{"compound": "M-gadolinium niobate", "system": "+3% isotropic strain within the (001) plane", "method": "DFT (r2SCAN)", "calculated band gap [eV]": 4.39, "experiment": "unstrained GdNbO4 (monoclinic fergusonite, C2/c): band gap 4.93 eV (powder, UV-vis diffuse reflectance)"}
{"compound": "triclinic C₂₆H₃₄N₄", "space_group": "P-1, no. 2", "system": "P = 1 GPa", "method": "GAM", "calculated band gap [eV]": 1.70}